Simulation summary

Q: What does DFT-PBEsol give for a Nb dopant on a Mo site in ordered W0.5Mo0.5C (Pmm2) (12.5% Nb doping)?
A: The cell parameter a is 2.820 angstrom, the lattice parameter b is 2.902 angstrom, the c-axis lattice parameter is 5.030 angstrom, the mean dopant-site bond length (CN = 6) is 2.224 angstrom and the relative change in mean atomic volume is 0.666 %.

Task: estimate the DFT-PBEsol result for a (110) slab of beta-brass (CuZn) (Pm-3m) (d_slab = 12.4 Å).
Answer: avg. NN distance r_NN 2.511 angstrom, geometric slab thickness excluding atomic radii 10.60 angstrom and min. internuclear distance 2.501 angstrom

Q: What does revPBE+D3(BJ) give for a (001) slab of Ga-Al compound GaAl2 (C2/m) (d_slab = 18.8 Å) (remark: doubtful: it includes the strain energy of another functional's geometry)?
A: The E_surf is 1.30 J/m2.

Q: What does PBE0@PBE give for neutral antisite Al on the Ga sublattice (site 2 of 4) in ordered Ga0.8Al0.2P0.2As0.8 (Cm) (30 atoms per supercell)?
A: The computed widest gap in the density of states around E_F is 2.554 eV and the computed energy separation between the highest filled and lowest empty states is 2.554 eV.

Task: estimate the DFT-PBEsol result for a (101) slab of cobalt nickel silicide (Co2NiSi6) (I4/mmm) (d_slab = 11.1 Å).
Answer: WF 4.82 eV

Task: estimate the DFT-PBE result for the (0001) surface of C40 CrSi2 (P6222) (8.5 Å film) (remark: doubtful).
Answer: E_surf 1.90 J/m2

Task: estimate the optB88-vdW result for a freestanding sheet of α-HfNBr (3L).
Answer: computed min. direct gap 2.293 eV

In experiments on bulk HfS0.5Se1.5 (alloy, P-3m1), the band gap is 1.35 eV (300 K, optical absorption edge).
Q: What does HSE06@PBE give for a freestanding sheet of ordered HfS0.5Se1.5 (P-3m1) (2L)?
A: The computed min. direct gap is 1.422 eV.

Task: estimate the DFT-r2SCAN result for a Bi dopant on a Te site (site 6 of 6) in ordered MoSe0.5Te1.5 (P3m1) (sublattice concentration 1/18) (remark: doubtful).
Answer: total spin magnetic moment of the cell 0.498 μ_B and max. atomic spin moment m_s 0.092 μ_B

Q: What does DFT-r2SCAN give for a (100) slab of calcium nitride (CaN2) (I4/mmm) (d_slab = 5.3 Å)?
A: The WF is 2.52 eV.

Q: What does DFT-PBE give for a (11-20) slab of zinc indium aluminum oxide (ZnInAlO4) (R3m) (d_slab = 4.9 Å)?
A: The computed E_g is 1.25 eV.

Task: estimate the SevenNet-0 (machine-learned potential) result for ordered MgSi0.5Ge0.5As2 (I-4).
Answer: atomic volume 24.8 Å^3/atom

Q: What does DFT-PBEsol give for AgAlSSe (Cc)?
A: The atomic volume is 22.3 Å^3/atom.

Q: What does DFT-PBE give for a (100) slab of platinum palladium silicide (PtPdSi2) (Pmn21) (d_slab = 5.4 Å)?
A: The avg. NN distance r_NN is 2.401 angstrom, the geometric slab thickness excluding atomic radii is 3.391 angstrom and the min. internuclear distance is 2.384 angstrom.

Q: What does SevenNet-0 (machine-learned potential) give for a (11-20) slab of Ni-Cu compound NiCu (P-6m2) (d_slab = 7.4 Å)?
A: The E_surf is 1.70 J/m2.

Task: estimate the DFT-r2SCAN result for P substituting for O (site 2 of 4) in Y2TaNbO8 (C2) (6.25% P).
Answer: total spin magnetic moment of the cell 1 μ_B and max. atomic spin moment m_s 0.339 μ_B

Q: What does DFT-r2SCAN give for titanium phosphide (TiP) (Fm-3m)?
A: The N(E) within ~0.4 eV of E_F is 0.640 states/eV per atom.

Q: What does DFT-r2SCAN give for an Au dopant on a Cd site in ordered Cd0.5Zn0.5S (P-4m2) (sublattice concentration 1/8)?
A: The cell parameter a is 3.927 angstrom, the c-axis lattice parameter is 5.738 angstrom and the relative change in mean atomic volume is -0.882 %.

Q: What does DFT-PBEsol give for YSc3AlN5 (Imm2)?
A: The crystallographic density D_x is 4.687 g/cm^3, the avg. NN distance r_NN is 2.182 angstrom, the cell parameter a is 3.159 angstrom, the lattice parameter b is 4.545 angstrom, the c-axis lattice parameter is 15.83 angstrom and the average distance d_avg from Sc to the 6 nearest atoms is 2.249 angstrom.

Task: estimate the DFT-PBE result for a Bi dopant on a Sb site in pyrargyrite Ag3SbS3 (R3c) (sublattice concentration 1/4) (remark: doubtful: it includes the strain energy of another functional's geometry).
Answer: energy of substitution 0.01 eV

Q: What does DFT-PBE give for a Ge dopant on an Al site (site 2 of 4) in gallium aluminum nitride (GaAl2N3) (Cm) (sublattice concentration 1/8)?
A: The cell parameter a is 16.47 angstrom, the lattice parameter b is 3.182 angstrom, the c-axis lattice parameter is 5.162 angstrom, the mean dopant-site bond length (CN = 4) is 1.986 angstrom and the relative change in mean atomic volume is 2.425 %.

Q: What does DFT-PBEsol give for Sr2ZrPbO6 (Fm-3m)?
A: The Voigt–Reuss–Hill shear modulus is 71.06 GPa, the Young's modulus (Voigt–Reuss–Hill average) is 183.3 GPa, the second-order elastic constant C11 is 280.7 GPa, the second-order elastic constant C12 is 78.12 GPa, the second-order elastic constant C44 is 55.87 GPa and the max. Γ phonon freq. (computed cell) is 797.3 cm⁻¹.

Task: estimate the DFT (LDA) result for magnesium zinc oxide (MgZn2O3) (Cm).
Answer: cell parameter a 11.64 angstrom, lattice parameter b 3.222 angstrom and c-axis lattice parameter 7.565 angstrom

Q: What does DFT-PBE give for a neutral P vacancy (site 1 of 2) in a sheet of AgP2BiSe6 (30-atom cell)?
A: The WF is 5.36 eV.